DFT results

When Pb2AlNbO6 (space group Fm-3m) (-1.2% uniaxial strain along [110]) is calculated with PBEsol, the directionally averaged hole effective mass (harmonic mean) is 0.412 m_e, the E_strained − E_unstrained is 1.474 meV per atom and the uniaxial stress σ (positive in tension) is -3.125 GPa.

We ran r2SCAN+D3(BJ) on C₁₀H₂F₄O₂S (space group P-1, no. 2) and found that its effective mass of electrons is 1.07 m_e.

When PtV₃N (space group Pm-3m, no. 221) is calculated with BEEF-vdW, the min. optical phonon freq. at Γ (imag. as negative) is 145.0 cm-1.

We ran HSE06 on InAg₇ (space group Fm-3m, no. 225) and found that its bulk modulus B is 87 GPa.

When C₁₄H₈Se₂ (space group P2₁/c, no. 14) is calculated with HSE06+D3(BJ), the theoretical lowest direct bandgap is 3.141 eV, the shear modulus (VRH average) is 4.78 GPa, the VRH Young's modulus is 12.46 GPa and the isotropic Poisson ratio (VRH) is 0.303.

We ran PBEsol on Ag₂Ti₃ (space group I4/mmm, no. 139) and found that its bulk modulus B is 127 GPa.

When ScGeTe₄ (space group Cmc2₁, no. 36) (at 6 GPa) is calculated with r2SCAN+rVV10, the maximum first-shell Sc–neighbour separation r_max is 3.011 Å and the relative volume change is -13.42 %.

We ran WC on TiZrPb₂N₄ (space group P4mm, no. 99) and found that its theoretical Eg is 0.41 eV.

When CdLiCl₃ (space group C2/m, no. 12) is calculated with rev-vdW-DF2, the formation energy from the elements is -1.46 eV/atom.

When GaLuSc₆O (space group F-43m, no. 216) is calculated with SevenNet-0 (machine-learned potential), the cell volume per atom is 19.7 Å³/atom.

We ran MACE-MPA-0 (machine-learned potential) on Rh5Cu3 (space group Cmmm) and found that its formation energy from the elements is 0.10 eV/atom.

When Fe₂Sb₃ (space group R-3c, no. 167) is calculated with v2-sregTM, the electronic DOS in a window of about ±0.2 eV centered on the Fermi energy is 0.629 states/eV per atom, the spin polarisation of the electronic states near the Fermi level is -2.46 % and the largest local spin magnetic moment μ_spin is 0.881 μ_B.

We ran WC on Hg3SnSe3Te (space group Amm2) and found that its electronic DOS in a window of about ±0.2 eV centered on the Fermi energy is 0.261 states/eV per atom.

We ran PET-OMat-S (machine-learned potential) on PbHg₅S₃Se₃ (space group P3m1, no. 156) and found that its cell volume per atom is 30.2 Å³/atom.

When Ni₆Fe₅Mn (space group Cmmm, no. 65) is calculated with r2SCAN, the formation energy from the elements is -0.11 eV/atom.

Experimentally, YAsO4 (I41/amd) has a volume of 12.40 Å³/atom (diffraction). We ran rSCAN on YAsO₄ (space group P2₁/c, no. 14) and found that its cell volume per atom is 10.9 Å³/atom.

When Ru₈Si (space group I4/mmm, no. 139) (+2.4% uniaxial strain along [110], other dimensions held) is calculated with HSE06, the electronic DOS in a window of about ±0.2 eV centered on the Fermi energy is 0.635 states/eV per atom, the E_strained − E_unstrained is 11.55 meV per atom and the uniaxial stress σ (positive in tension) is 11.37 GPa.

Experimentally, unstrained Mn3Ge (hexagonal, breathing kagome, P63/mmc) has an ordered moment of 2.2 μB (for Mn, 10 K, polarized neutron diffraction). When Mn₃Ge (space group Pm-3m, no. 221) (+1.5% uniaxial strain along [001]) is calculated with LDA, the electronic DOS in a window of about ±0.2 eV centered on the Fermi energy is 1.185 states/eV per atom, the mean carrier speed at the Fermi energy is 1.851 10⁵ m/s, the spin polarisation of the electronic states near the Fermi level is 65.84 % and the largest local spin magnetic moment μ_spin is 1.558 μ_B.

When C2H5N7O4 (space group P21/c) (at 0.5 GPa) is calculated with r2SCAN+D3(BJ), the min. optical phonon freq. at Γ (imag. as negative) is 47.37 cm-1.

We ran rVV10 on C₄H₉P₇ (space group P2₁/m, no. 11) and found that its D_calc is 1.531 g/cc, its avg. NN distance rNN is 1.461 Å, its lattice parameter along the a axis is 7.483 Å, its unit-cell parameter b is 7.217 Å, its lattice constant c is 11.00 Å and its β angle of the conventional unit cell is 90.32 degrees.

We ran PET-OMAD-S (machine-learned potential) on Mo₅Ti₃ (space group Imm2, no. 44) and found that its bulk modulus B is 183 GPa.

When Mg₄KPAs₂ (space group P4/mmm, no. 123) (at 4 GPa) is calculated with QSGW, the theoretical lowest direct bandgap is 1.755 eV.

When Cu₂Mn (space group Cmcm, no. 63) is calculated with PBEsol, the formation energy from the elements is 0.14 eV/atom.

We ran PBEsol on TaHf (space group Pm-3m, no. 221) (-1.5% biaxial strain in the (001) plane) and found that its cell volume per atom is 19.3 Å³/atom.